r2SCAN predicts that orthorhombic Sc₃OsC₃ in Cmcm, orthorhombic has a volume of 13.6 Å³/atom.

r2SCAN predicts that monoclinic Ca₃Ac₂Sb₃O₁₄ in C2/m, monoclinic has a volume of 14.1 Å³/atom.

r2SCAN+U+rVV10 predicts that hexagonal NH₄Fe(HPO₃)₂ in P6₃mc, hexagonal has a volume of 9.8 Å³/atom.

r2SCAN predicts that YIr in Pnma has a volume of 21.9 Å³/atom. In experiments on YIr (Pm-3m), the volume is 19.65 Å³/atom (diffraction).

r2SCAN predicts that Ca2NiIrSn4 in Amm2 has a volume of 21.9 Å³/atom.

r2SCAN gives orthorhombic RuTa₂O₇F in Cmmm, orthorhombic a volume of 11.7 Å³/atom.

r2SCAN predicts that UPu2HfN4 in P2/m has a volume of 14.1 Å³/atom.

r2SCAN+rVV10 predicts that rhombohedral K₄Pu₃TiTe₈ in R3̄m, rhombohedral has a volume of 35.0 Å³/atom.

r2SCAN gives Rh2CuZn in P4/mmm a volume of 13.0 Å³/atom.

r2SCAN gives orthorhombic Sr₃Si₄ in Immm, orthorhombic a volume of 25.5 Å³/atom.

r2SCAN+rVV10 predicts that orthorhombic La₅Sn₂Se₂ in Cmce, orthorhombic has a volume of 30.0 Å³/atom.

r2SCAN predicts that rhombohedral RbCa₂NpO₆ in R3, rhombohedral has a volume of 16.4 Å³/atom.

r2SCAN gives Pb2CdPtO6 in Cmmm a volume of 14.0 Å³/atom.

r2SCAN+rVV10 gives tetragonal Ba₂NpS₆ in P4₂/nmc, tetragonal a volume of 25.8 Å³/atom.

r2SCAN+rVV10 predicts that monoclinic RbAg₃Te₂ in C2/m, monoclinic has a volume of 28.1 Å³/atom. In the lab, it shows a volume of 28.47 Å³/atom (diffraction).

r2SCAN predicts that Y2CuGe2 in C2/m has a volume of 20.2 Å³/atom.

r2SCAN+rVV10 gives orthorhombic CsZnI₃ in Cmc2₁, orthorhombic a volume of 41.7 Å³/atom.

r2SCAN predicts that hexagonal Cu₂TiIn in P6₃/mmc, hexagonal has a volume of 15.4 Å³/atom. When Cu2TiIn (Fm-3m) is measured, the volume is 15.05 Å³/atom (diffraction).

r2SCAN predicts that tetragonal Ba₂In₃Al₄Sn in P4̄m2, tetragonal has a volume of 26.9 Å³/atom.

r2SCAN gives orthorhombic HgAlF₅ in Immm, orthorhombic a volume of 13.7 Å³/atom.

r2SCAN+U gives AgCuPdF6 in P42nm a volume of 13.2 Å³/atom.

r2SCAN+rVV10 predicts that Sr2Cu2Cl7 in C2/m has a volume of 28.7 Å³/atom.

r2SCAN+rVV10 predicts that orthorhombic SrBiSb in Cmcm, orthorhombic has a volume of 32.2 Å³/atom.

r2SCAN predicts that rhombohedral MgCu₄P₂ in R3̄m, rhombohedral has a volume of 13.7 Å³/atom.